DFT results

crystal & symmetry & method & volume [A^3/atom] & observed \\
\hline
orthorhombic Rb2PdIBr3 & Amm2, orthorhombic & r2SCAN+rVV10 & 37.6 & - \\
monoclinic SnWF5 & C2/c, monoclinic & r2SCAN+U & 15.1 & - \\
rhombohedral K4Sc3UTe8 & R-3m, rhombohedral & r2SCAN+rVV10 & 33.3 & - \\
triclinic Mn4Pd7Pt & P-1, triclinic & r2SCAN meta-GGA & 14.9 & - \\
double perovskite Ba2TbOsO6 & - & r2SCAN meta-GGA & 14.8 & - \\
monoclinic C16H11NOS & Cc, monoclinic & r2SCAN+rVV10 & 10.0 & - \\
Y3NiAl3Ge2 & P-62m & r2SCAN meta-GGA & 19.3 & volume 19.31 Å³/atom (diffraction) \\
tetragonal Cs2RbScF6 & I4/m, tetragonal & r2SCAN meta-GGA & 20.5 & - \\